ZrAg5Sn2 [Pmm2] (-2% biaxial strain in the (100) plane) was studied in PET-OMAD-S (machine-learned potential) (remark: doubtful: it relaxed to a cell whose proportions differ from the given one's by over 8%), where its energy relative to the unstrained cell equals 6.568 meV/atom and its mean in-plane stress, positive in tension equals -2.946 GPa.
Within HSE06@PBE, MoTeBr [F-43m] is found to have a calculated band gap of 1.2 eV.
Within LDA, PtGa2 [P4/mmm] is found to have a volume of 16 Å³ per atom. Experimentally, PtGa2 (Fm-3m) has a volume of 17.21 Å³/atom (diffraction).
Within PBE, Ru3IrCo3 [P3m1] (under uniaxial strain of -3% in the [0001] direction, other dimensions fixed) is found to have a density of states within about 0.4 eV of the Fermi level of 1.096 states/eV per atom, a spin polarisation near the Fermi level of -12.85 %, a largest spin moment on one atom of 1.678 μB and a uniaxial stress, positive in tension of -15.26 GPa.
Within PBEsol, SiO2 [Pccn] (ε_biax = +1% in the (100) plane) is found to have a volume of 14 Å³ per atom. Measurements on unstrained SiO2 (P3221) find a volume of 12.54 Å³/atom (diffraction).
Within LDA, Ta2IrCo5 [Amm2] is found to have a density of states within about 0.2 eV of the Fermi level of 0.874 states/eV per atom.
Within PBEsol, SnSi3 [R3m] (+4.5% biaxial strain in the (0001) plane, other dimensions held) is found to have an energy relative to the unstrained cell of 48.64 meV/atom and a mean in-plane stress, positive in tension of 6.632 GPa.
3C-SiC [F-43m] (ε_biax = +3% in the (001) plane, all other strains zero) was studied in B3LYP, where its calculated smallest direct gap equals 6.279 eV. Measurements on unstrained SiC (3C, F-43m) find a smallest direct gap of 5.8 eV (X5v-X1c critical point transition, assigned with band calculation, reflectivity).
GeTiO4 [Cmmm] was studied in PET-MAD-S 1.6 (machine-learned potential), where its volume equals 10 Å³ per atom.
TaSbO5 [Pm] was studied in PBE, where its hole mass (harmonic mean over directions) equals 2.086 m_e, its shear modulus (Hill average) equals 64.62 GPa, its Young's modulus (Hill average) equals 172.9 GPa, its Poisson's ratio (Hill average) equals 0.338 and its longitudinal speed of sound in a polycrystal equals 6.403 km/s.
Within LDA, ordered LiGa0.5Al0.5O2 [C2/m] (ε_biax = +3% in the (001) plane) is found to have a volume of 9 Å³ per atom.
Within PBE, ordered W0.5Mo0.5N [P3m1] (ε_biax = -2% in the (0001) plane) is found to have a density of states within about 0.4 eV of the Fermi level of 0.413 states/eV per atom, an energy relative to the unstrained cell of 16.66 meV/atom and a mean in-plane stress, positive in tension of -13.76 GPa.
Within PBE, HfTa3Si4 [Pmm2] is found to have a density of 10.49 g/cm³, a mean distance to the nearest neighbour of 2.662 Å, a lattice constant a of 3.406 Å, a lattice constant b of 7.917 Å, a lattice constant c of 4.894 Å and a mean distance from the Hf site to its 10 nearest neighbours of 2.829 Å.
NiAs-type TiAs (ε_biax = +0.8% in the (0001) plane) was studied in PET-MAD-S 1.6 (machine-learned potential), where its volume equals 18 Å³ per atom.
α-Si3N4 [P31c] (-1.6% uniaxial strain along [11-20]) was studied in PBE, where its lattice constant a equals 7.805 Å, its lattice constant c equals 5.678 Å, its density equals 3.143 g/cm³, its mean distance to the nearest neighbour equals 1.735 Å, its shortest distance from Si to its first shell of neighbours equals 1.729 Å and its longest distance from Si to its first shell of neighbours equals 1.760 Å. In experiments on unstrained Si3N4 (α, P31c), a = 7.818, c = 5.591 Å (single crystal, X-ray diffraction) and the density is 3.2 g/cm³ (ceramic, hot pressed).
Within PBE, ordered In0.5Al0.5P0.5As0.5 [P3m1] (ε_biax = -0.8% in the (0001) plane) is found to have a lowest optical phonon at the zone centre (negative if imaginary) of 65.77 cm⁻¹.
cubic SrNbO3 was studied in PW91 (remark: doubtful), where its density of states within about 0.2 eV of the Fermi level equals 0.236 states/eV per atom.
Within PBE, Sr3ZrTi2O9 [P4/mmm] (ε_biax = +0.8% in the (001) plane) is found to have a strain normal to the (001) plane of -0.425 %.
Within BLYP, TaTiN2 [Cm] (Imm2 order with 62% unlike pairs) is found to have a density of states within about 0.4 eV of the Fermi level of 0.580 states/eV per atom.
Within revPBE, ordered W0.5Mo0.5O3 [P4/mmm] is found to have a volume of 14 Å³ per atom.
Within PBE, Hf2GeO6 [P-3m1] (on the lattice of Hf2ZrO6) is found to have a mean distance to the nearest neighbour of 2.164 Å and a mean distance from the Ge site to its 8 nearest neighbours of 2.159 Å.
Lu2ScNb [Pmm2] was studied in PET-OMat-S (machine-learned potential), where its formation energy equals 0.2 eV per atom.
Within PBE, W2MoO9 [Cmmm] (remark: doubtful: the gap is so narrow that the bands may be inverted) is found to have a hole mass (harmonic mean over directions) of 1.920 m_e.
Within PET-OMat-S (machine-learned potential), Cs2Mg2SbBi [P4mm] is found to have a lowest optical phonon at the zone centre (negative if imaginary) of 48.99 cm⁻¹.